TaVO5 (Pnma): calculated and measured properties

Volume. Calculations give 16.34 Å³/atom with HSE06, 16.34 Å³/atom with r2SCAN+rVV10, 17.06 Å³/atom with PBE+U, 16.44 Å³/atom with r²SCAN, 16.31 Å³/atom with r2SCANh, 16.37 Å³/atom with r2SCAN+D4, 16.45 Å³/atom with r2SCAN+U, 16.88 Å³/atom with PET-OMat-S+D3(BJ) (machine-learned potential), 16.52 Å³/atom with PBEsol and 16.35 Å³/atom with r2SCAN+U+rVV10. In the lab it is 16.19 Å³/atom (diffraction).